Crystal & Space group & System & experiment & Functional & Remark & Result \\
\hline
wolframite-type scandium niobate & P2/c & - & - & r2SCANh & - & magnetic moment 0.00 μB per atom \\
Be$_2$CrF$_7$ & R$\bar{3}$ & - & - & r2SCAN+U & - & calculated band gap 4.22 eV \\
EuAl$_2$Se$_4$ & Cccm & - & - & r2SCAN+rVV10 & the magnetic order is undecided & magnetic moment 1.00 μB per atom \\
NbReSi4 & P4/mmm & - & - & DFT-r2SCAN & - & density 7.93 g/cm³; energy above competing phases 74 meV/atom; cohesive energy 5.83 eV/atom; states at Fermi level 0.22 per eV per atom \\
KLi$_2$Bi & Fm$\bar{3}$m & - & - & HSE06 with spin-orbit coupling & - & band gap by HSE06 with spin-orbit coupling 0.61 eV; inversion energy by HSE06 (negative if inverted) 0.61 eV \\
Ba(AsF6)2 & P-4m2 & - & - & r2SCAN+rVV10 & - & formation energy -2.75 eV per atom \\
UCoGe & Pnma & - & - & DFT-r2SCAN & - & volume 17.6 Å³ per atom \\
GdScGe & I4/mmm & - & saturation moment per atom 2.467 μB (magnetization at 70 kOe) & DFT-PBE & - & magnetic moment 2.62 μB per atom \\
PbMg$_2$Se$_3$ & P$\bar{3}$m1 & - & - & r2SCAN+rVV10 & - & density 5.90 g/cm³; cohesive energy 3.64 eV/atom \\
Mn$_4$SnTe$_2$ & I4/mmm & - & - & r2SCAN+rVV10 & - & formation energy -0.28 eV per atom \\
Ag4Fe2Cr2O11 & P321 & - & - & r2SCAN+rVV10 & - & largest atomic moment 3.46 μB; magnetisation 0.00 T; lead of parallel spins over the best other order -414 meV per magnetic atom \\
ScMnC2 & P63/mmc & - & - & DFT-r2SCAN & - & formation energy -0.38 eV per atom \\
YZrSn & Pnma & NM calculation & - & DFT-r2SCAN & - & formation energy -0.59 eV per atom \\
NbSiCl$_8$ & C2/m & gap: HSE06, wavelength: 589, thickness: 500 & - & r2SCAN+rVV10 & - & calculated Kane energy of the transition across the least direct gap 0.00 eV \\
CaPt$_4$Be$_4$ & I4/mmm & - & - & DFT-r2SCAN & - & bulk modulus 154 GPa \\
rhenium tetrabromide & Cmmm & - & - & r2SCAN+rVV10 & - & largest atomic moment 1.68 μB; magnetisation 0.00 T; size of the spin polarisation at Fermi level 0.0 %; lead of parallel spins over the best other order -19.3 meV per magnetic atom \\
oldhamite (calcium sulphide) & - & - & volume 23.03 Å³/atom (diffraction) & DFT-r2SCAN & - & volume 23.1 Å³ per atom \\
Pd$_4$AuIn$_6$ & P4/mmm & - & - & DFT-PBE & - & magnetic moment 0.00 μB per atom \\
KGdO2 & R-3m & - & - & r2SCAN+rVV10 & - & magnetic moment 0.00 μB per atom \\
Bi2Al2Cr2O9 & Pbam & - & - & a learned potential, harmonic, on a structure that the potential relaxed and DFT didn't & - & lowest optical phonon at Γ (negative if imaginary) by a learned potential 53 cm⁻¹; highest phonon at Γ without the LO shift by a learned potential 942 cm⁻¹; lowest phonon among the waves that double the cell (negative if imaginary) by a learned potential 50 cm⁻¹; most imaginary phonon (negative, or 0 if there is none) by a learned potential 0 cm⁻¹; top of the phonon spectrum by a learned potential 951 cm⁻¹; mean phonon frequency by a learned potential 405 cm⁻¹ \\
cubic BZO & - & - & shear modulus 97.2 GPa (polycrystal, 96% dense, 298 K), Young's modulus 240.5 GPa (polycrystal, 96% dense, 298 K) & DFT-r2SCAN & - & shear modulus 101 GPa; Young's modulus 250 GPa \\
Bi2O2IBr & P4mm & - & - & DFT-HSE06 & - & calculated least direct gap 2.81 eV \\
Y4Bi2O9 & C2/m & - & - & DFT-r2SCAN & - & magnetic moment 0.00 μB per atom \\
Ba$_4$MgO$_5$ & P4/nmm & - & - & DFT-r2SCAN & - & density 5.76 g/cm³; energy above competing phases 15 meV/atom; cohesive energy 5.19 eV/atom \\
LiSrAs & P$\bar{6}$2m & - & - & DFT-r2SCAN & - & formation energy -1.18 eV per atom \\
EuAu$_4$Ge$_2$ & Cmmm & - & - & DFT-r2SCAN & - & formation energy -0.39 eV per atom \\
ScFePd$_2$ & I4/mmm & - & - & DFT-PBE & - & largest atomic moment 3.03 μB; size of the spin polarisation at Fermi level 61 % \\
BaSnN$_2$ & I$\bar{4}$2d & - & - & DFT-HSE06 & - & calculated band gap 2.51 eV \\
KScPdSn & F-43m & - & - & DFT-HSE06 & - & calculated least direct gap 1.16 eV \\
Mg$_2$VNi$_3$Sb$_3$ & Imm2 & - & - & DFT-PBE & - & formation energy -0.37 eV per atom \\
Na$_2$Cr$_2$TiO$_6$ & Cm & - & - & r2SCAN+U & - & density 3.93 g/cm³; energy above competing phases 17 meV/atom \\
L12 Fe3Ga & Pm-3m & transition: Curie & - & DFT-PBE & - & energy of disordered spins above the order 202 meV per spin; share of their size that disordered spins keep 88 %; change of pressure as the spins disorder -2.1 GPa \\